Compound & Space group & System & Functional & Remark & Result & lab value \\
\hline
CaMnS3 & P63mc, no. 186 & in the SrMnS3 lattice & r²SCAN & doubtful & density of states within about 0.2 eV of the Fermi level 0.089 states/eV per atom; spin polarisation near the Fermi level -27.44 % & - \\
KLiTe & P4/nmm, no. 129 & biaxially strained by -2% in the (001) plane & HSE03 & - & computed smallest direct gap 3.014 eV & - \\
ordered Sc0.5In0.5N & P4/mmm, no. 123 & - & SevenNet-0 (machine-learned potential) & - & shear modulus (Hill average) 91.71 GPa; Young's modulus (Hill average) 236.1 GPa; elastic constant C11 314.2 GPa; elastic constant C12 94.52 GPa; elastic constant C13 136.7 GPa; elastic constant C33 299.1 GPa & - \\
NaGa4 & I4/mmm & +1% uniaxial strain along [001] & GGA-PBEsol & - & computed band gap 0.0 eV & - \\
B2 RuTa & Pm-3m, no. 221 & - & LDA & - & volume 15 Å³/atom & volume = 16.19 Å³/atom (diffraction) \\
ZrTiNi2Si4 & Pm & +4.5% biaxial strain in the (010) plane & rSCAN & - & density of states within about 0.2 eV of the Fermi level 0.333 states/eV per atom & - \\
cubic lead(II) titanate & Pm-3m, no. 221 & initial space group: Pm-3m & GGA-PBEsol & - & volume 12 Å³/atom & PbTiO3 (P4mm): volume = 12.62 Å³/atom (298 K, diffraction) \\
CdSnZn2O4 & C2/m, no. 12 & - & LDA & - & hole mass (harmonic mean over directions) 1.749 m_e & - \\
Mo2SSe2Te & P3m1 & +1.5% biaxial strain in the (0001) plane, other dimensions held & PBE+D3(BJ) & without LO-TO splitting & highest zone-center phonon frequency 410 cm-1 & - \\
spinel zinc chromite & - & biaxially strained by +1.2% in the (001) plane & r²SCANh & not the ground state & largest spin moment on one atom 2.461 μB & - \\
C & - & sheet & GGA-PBE & - & work function 4.4 eV & - \\
In2AsBi & P-4m2 & - & vdW-DF & - & density of states within about 0.2 eV of the Fermi level 0.497 states/eV per atom; mean Fermi velocity 8.554 10⁵ m/s & - \\